First-principles data

Li$_2$CN$_2$ (space group I4/mmm) by r²SCAN → formation energy -0.77 eV per atom
K$_2$TiV$_2$O$_8$ (space group P$\bar{3}$m1) by r²SCAN+rVV10 → calculated E$_g$^dir 2.79 eV
V$_4$Os$_2$BeAl (space group Pm) by r²SCAN → total magnetic moment per atom 0.00 μ_B/atom
KIr$_2$In$_9$ (space group P6/mmm) by r²SCAN → V/N 24.8 Å3/atom
CsMn$_2$SbS (space group Cmcm) by r²SCAN+rVV10 → mass density 4.67 g cm⁻³, cohesive energy (E$_{coh}$) 3.56 eV per atom
Tb$_4$Nb$_2$O$_{11}$ (space group Cm) by PBE (remark: 4f moments left out) → total magnetic moment per atom 0.00 μ_B/atom
CsLiCrO$_4$ (space group F$\bar{4}$3m) by r²SCAN+rVV10 → total magnetic moment per atom 0.00 μ_B/atom
cubic BaFeO3 (space group Pm-3m) by r²SCAN+U → formation energy -2.16 eV per atom
V$_2$CH$_2$ (space group P$\bar{3}$m1) by r²SCAN → V/N 7.3 Å3/atom
SiNF (space group Pca2$_1$) by optB86b-vdW → layer exfoliation energy 20.5 meV/Å²
ZrPdP (space group Pnma) by r²SCAN → total magnetic moment per atom 0.00 μ_B/atom
FeO (space group I$\bar{4}$m2) by r²SCAN+U → largest local moment 3.31 Bohr magnetons, magnetic polarization J 0.00 T; vs experimental value: FeO (Fm-3m): ordered moment = 4.03 μB (for Fe, for the composition Fe₀.₉₉O, at 8 K, by neutron diffraction, on a powder)
chalcopyrite MgSiP$_2$ by HSE06 → calculated E$_g$ 1.97 eV; vs experimental value: band gap = 2.34 eV (chalcopyrite, UV-vis-NIR transmittance)
RbCaH3 (space group Pm-3m) by r²SCAN+rVV10 → V/N 18.1 Å3/atom; vs experimental value: volume = 18.80 Å³/atom (diffraction)
M-type YbTaO$_4$ by PBE → mass density 9.42 g cm⁻³, signed distance to the hull of all other phases (positive above) -31 meV atom⁻¹, cohesive energy (E$_{coh}$) 6.68 eV per atom, electronic density of states at the Fermi level N(E$_F$) 0.55 per eV per atom
NaNiCrF$_6$ (space group R3) by PBE → largest local moment 2.36 Bohr magnetons, magnetic polarization J 0.00 T, energy of the lowest non-ferromagnetic order relative to the ferromagnetic state -3 meV per magnetic atom
orthorhombic SrH$_2$ by r²SCAN → total magnetic moment per atom 0.00 μ_B/atom
Sr2CrWO6 (space group I4/m) by r²SCAN+U → largest local moment 2.33 Bohr magnetons, magnetic polarization J 0.00 T, energy of the lowest non-ferromagnetic order relative to the ferromagnetic state -55 meV per magnetic atom
TlCd$_2$SbTe$_4$ (space group R$\bar{3}$m) by r²SCAN+rVV10 → total magnetic moment per atom 0.00 μ_B/atom
K2CrVF6 (space group Fm-3m) by r²SCAN → largest local moment 3.09 Bohr magnetons, magnetic polarization J 0.08 T, energy of the lowest non-ferromagnetic order relative to the ferromagnetic state -21 meV per magnetic atom
LiMgSbO4 (space group C2/m) by r²SCAN → formation energy -2.10 eV per atom
TlTaCl6 (space group F-43m) by r²SCAN+rVV10 → V/N 29.2 Å3/atom
nevskite (BiSe) by r²SCAN+rVV10 → bulk modulus B 36 GPa
hieratite (K$_2$SiF$_6$) by HSE06 → calculated E$_g$ 9.93 eV; vs experimental value: optical gap = 9.6 eV (powder, 7.3 K, exciton peak in synchrotron VUV luminescence excitation spectrum)
Rb$_3$Mn$_2$F$_9$ (space group C2) by r²SCAN+U+rVV10 → formation energy -2.97 eV per atom
BaMgSe$_2$ (space group R$\bar{3}$m) by r²SCANh → formation energy -1.85 eV per atom
CsIr4B4 (space group P42/n) by r²SCAN → mass density 12.82 g cm⁻³, signed distance to the hull of all other phases (positive above) 215 meV atom⁻¹, cohesive energy (E$_{coh}$) 6.06 eV per atom, electronic density of states at the Fermi level N(E$_F$) 0.31 per eV per atom
Co$_4$S$_{15}$ (space group Pm), element: Na by r²SCAN+rVV10 → average binding energy of interstitial Na 2.15 eV per atom, average Na intercalation voltage 2.15 V, volumetric swelling on sodium uptake 2.3 %, sodium atoms accommodated per host formula unit 1
KYO$_2$ (space group R$\bar{3}$m) by r²SCAN+rVV10 → total magnetic moment per atom 0.00 μ_B/atom
α-LiBO$_2$ by PBE → V/N 9.9 Å3/atom; vs experimental value: volume = 9.26 Å³/atom (diffraction)
LaIrP (space group I4$_1$md) by PBE → formation energy -1.19 eV per atom
ReO(PO4) (space group P-1) by r²SCAN → formation energy -1.98 eV per atom